Calculated properties

SrZnSb in P63/mmc was studied in PBEsol+SOC, where its electronic density of states near the Fermi level (within about 0.2 eV) equals 0.535 states/eV per atom.
wurtzite BeO in P63mc (+2% biaxial (10-10) strain at constant perpendicular cell length) was studied in MN12-SX, where its theoretical band gap equals 9.14 eV. In the lab, unstrained BeO (bromellite, P63mc) shows a band gap of 10.2 eV.
Within HSEsol, ordered Mg0.5Cd0.5S in P4/mmm is found to have a lowest q = 0 optical phonon frequency ν_opt (minus sign if imaginary) of 82.53 cm⁻¹.
Within r2SCAN meta-GGA, Sc2H2O2SeS in Pm is found to have a static εr of 11.4.
Ba3S2Se in P-3m1 was studied in r2SCAN meta-GGA, where its formation enthalpy equals -2.41 eV per atom.
KTaO3 in Pm-3m ([001]–[110] shear strain: +2.4%) was studied in r2SCAN meta-GGA, where its orientationally averaged electronic relative permittivity εr,∞ equals 4.913 and its direction-averaged n(0) equals 2.216. In experiments on unstrained KTaO3 (Pm-3m), the electronic permittivity is 4.3 (single crystal, infrared reflectivity) and the refractive index is 2.152 (single crystal, refractive index at 1539 nm).
Within HSE03, CoCuSn4 in P4/mmm is found to have an electronic density of states near the Fermi level (within about 0.2 eV) of 0.361 states/eV per atom.
In4BSb5 in R3m was studied in SevenNet-0 (machine-learned potential), where its volume per atom equals 32.6 Å³/atom.